Computed values

[r²SCAN+rVV10] Ba2Mg3As2Te2 in P2/m: E_form = -1.27 eV/atom
[r²SCAN] AgSnF₆ in P-1: largest local moment = 0.62 μB, volume magnetization μ0M = 0.00 T, magnetic energy difference ΔE = E_other − EFM (lowest-energy other order) = -1 meV per magnetic atom
[PBEsol] CsRbSe in P4/nmm: E_form = -1.07 eV/atom
[HSE06] K₂As in Immm: net magnetization = 0.00 Bohr magnetons per atom
[r²SCAN+rVV10] AgCd₂InSe₄ in P-42c: E_form = -0.61 eV/atom
[r²SCAN] CsCr(SeO₄)₂ in P-3: E_form = -1.32 eV/atom
[r²SCAN] BaZn in Cmcm: mean atomic volume = 34.9 A^3/atom
[r²SCAN+rVV10] ordered BiOI₀.₅Cl₀.₅ in P4mm: net magnetization = 0.00 Bohr magnetons per atom
[r²SCAN+D3] CuNCl in P-3m1: area-normalized exfoliation energy = 14.8 meV/Å^2
[r²SCAN] BeMnF₄ in Cmcm: largest local moment = 4.18 μB, volume magnetization μ0M = 0.00 T, magnetic energy difference ΔE = E_other − EFM (lowest-energy other order) = -1.2 meV per magnetic atom
[HSE06] HgHfF6 in P-6: calculated E_gap = 5.67 eV
[r²SCAN] NaLaOsN₄ in P2₁: density = 5.03 g/cm^3, formation energy ΔEcp relative to the most competing phases = 60 meV atom⁻¹, E_coh = 5.12 eV/atom
[r²SCAN] KMnH3 in Pm-3m: mean atomic volume = 12.3 A^3/atom
[r²SCAN+U] Rb₂MgCrF₆ in P4/mmm: net magnetization = 0.00 Bohr magnetons per atom
[r²SCAN] Ti₂SnSb in P-6m2: incompressibility = 93 GPa
[r²SCAN] Mg₂Cd₃Pb₄ in Cmme: mean atomic volume = 25.8 A^3/atom
[r²SCAN] Zr₂Ag in I4/mmm: incompressibility = 108 GPa
[r²SCAN] ZrNbN3 in R-3: E_form = -1.36 eV/atom
[HSE06+D3] PtTiSe₄ in P2/m: calculated direct gap Eg^dir = 0.37 eV, density = 7.55 g/cm^3, formation energy ΔEcp relative to the most competing phases = 85 meV atom⁻¹
[r²SCAN] Rh₂In₁₁ in Pm: mean atomic volume = 25.2 A^3/atom
[r²SCANh] ordered Rb₀.₅K₀.₅NbO₃ in Pm: net magnetization = 0.00 Bohr magnetons per atom
[PBE] aluminium tantalate in P2/c: density = 7.29 g/cm^3, formation energy ΔEcp relative to the most competing phases = 28 meV atom⁻¹, E_coh = 6.91 eV/atom [experimental value: AlTaO4 (alumotantite, Pbcn): density = 7.47 g/cm³]
[r²SCAN+rVV10] InTaSe2 in P-6m2: net magnetization = 0.00 Bohr magnetons per atom
[r²SCAN+U] Rb₂Co₂O₅ in R32: mean atomic volume = 20.2 A^3/atom
[r²SCAN] Na2SnO3 in C2/m: E_form = -1.93 eV/atom [experimental value: Na2SnO3 (phase not stated): formation enthalpy = -276 kcal/mol (298 K)]
[r²SCAN] Li₅GdAg₄ in C2/m: net magnetization = 0.00 Bohr magnetons per atom
[r²SCAN] CsZnScTe₃ in Cmcm: E_form = -1.20 eV/atom
[r²SCAN] Ra3SiO5 in I4/mcm: calculated E_gap = 3.85 eV
[PBE] CGT in R-3: largest local moment = 3.02 μB, volume magnetization μ0M = 0.22 T, magnetic energy difference ΔE = E_other − EFM (lowest-energy other order) = 1 meV per magnetic atom [experimental value: ordered moment = 3 μB (layered van der Waals crystal, ferromagnetic, single crystal, for Cr, 10 K, magnetization), saturation moment per atom = 0.6 μB (layered van der Waals honeycomb, single crystal, 2 K, isothermal magnetization)]
[r²SCAN+U] trichromium tetroxide in I4₁/amd: net magnetization = 0.00 Bohr magnetons per atom
[r²SCAN+rVV10] K₂Mn₂OS₂ in I4/mmm: E_form = -1.45 eV/atom
[r²SCAN] PmAg4Zn2 in I4/mmm: E_form = -0.20 eV/atom